First-principles data

| compound | space group | case | experiment | functional | remark | result |
|---|---|---|---|---|---|---|
| Ge4Sn2S3Te3 | P3m1, trigonal | - | - | DFT (r2SCAN) | - | volume 26.0 Å³ per atom |
| VFe2Ni5 | I4/mmm, tetragonal | - | - | DFT (r2SCAN) | doubtful; without LO-TO splitting | highest zone-center phonon frequency 311 cm⁻¹ |
| FeCu2Ga | Fm-3m, cubic | under an applied pressure of 6 GPa | - | DFT-PBEsol | - | largest spin moment on one atom 2.555 μB |
| InGaTa2O8 | Cm, monoclinic | - | - | DFT (r2SCAN) | - | volume 13.4 Å³ per atom |
| B19 Mg0.5Cd0.5 | - | - | volume = 21.31 Å³/atom (diffraction) | MACE-MPA-0 (machine-learned potential) | - | volume 21.5 Å³ per atom |
| TaNi7 | Fm-3m, cubic | uniaxial [110] strain of -3% | - | DFT (r2SCAN) | - | density of states within about 0.2 eV of the Fermi level 0.839 states/eV per atom |
| Cs3Ag2I | P4/mmm, tetragonal | uniaxial [100] strain of -3% | - | DFT-PBEsol | - | volume 42.1 Å³ per atom |
| Sc3NiZn2 | P-3m1, trigonal | under an applied pressure of 9 GPa | - | DFT-PBEsol | - | volume 15.7 Å³ per atom |
| MnGa2Al6 | P-62m, hexagonal | - | - | DFT (LDA) | doubtful: it includes the strain energy of another functional's geometry | formation energy -0.09 eV per atom |
| C18H12Br4 | P-1 | - | - | r2SCAN+rVV10 | - | hole mass (harmonic mean over directions) 0.517 m_e |
| Ba2Pb4TiO8 | I4/mmm, tetragonal | - | - | LDA+U | - | volume 17.6 Å³ per atom |
| Hg2Mg4SeTe5 | P3m1, trigonal | - | - | DFT-PBEsol | - | volume 32.5 Å³ per atom |
| AuS2Br | C222_1, orthorhombic | - | - | PET-OMat-S+D3(BJ) (machine-learned potential) | - | lowest optical phonon at the zone centre (negative if imaginary) 44.01 cm⁻¹ |
| Ba2PtCuZn6 | Fm-3m, cubic | - | - | DFT-PBEsol | - | volume 22.0 Å³ per atom |
| V4Pd3Pt | Fmm2, orthorhombic | at the lattice parameters of Ti4Pd3Pt | - | SOGGA | - | net magnetic moment 0.23 μB per atom |
| Al2Ti2O7 | C2/c, monoclinic | under an applied pressure of 12 GPa | - | TPSS | - | mean electron effective mass 1.94 electron masses |
| CoRhAs2 | P-3m1, trigonal | - | - | DFT-PBEsol | - | calculated band gap 0.00 eV |
| Co2Pt7 | P-31m, trigonal | - | - | DFT-PBEsol | - | bulk modulus 270 GPa |
| PtBiS | P2_13, cubic | - | - | DFT (r2SCAN) | - | density 11.29 g/cm³; mean distance to the nearest neighbour 2.592 Å; lattice constant a 6.354 Å; mean distance from the Bi site to its 4 nearest neighbours 2.722 Å |
| PBr2 | P-1, triclinic | - | - | rev-vdW-DF2 | - | volume 30.7 Å³ per atom |
| CdZn4SeTe4 | Cm | - | - | DFT (r2SCAN) | - | formation energy -0.58 eV per atom |
| BaLaCoRuO6 | I-4, tetragonal | - | - | hybrid DFT (HSE06) | - | net magnetic moment 0.60 μB per atom |
| TlScO2 | Ima2, orthorhombic | - | - | MACE-MPA-0 (machine-learned potential) | - | bulk modulus 42 GPa |
| GeBr4 | C2/c, monoclinic | under an applied pressure of 8 GPa | GeBr4 (P21/c) at ambient pressure: volume = 34.68 Å³/atom (93 K, diffraction) | HSE06+D3 | - | volume 24.7 Å³ per atom |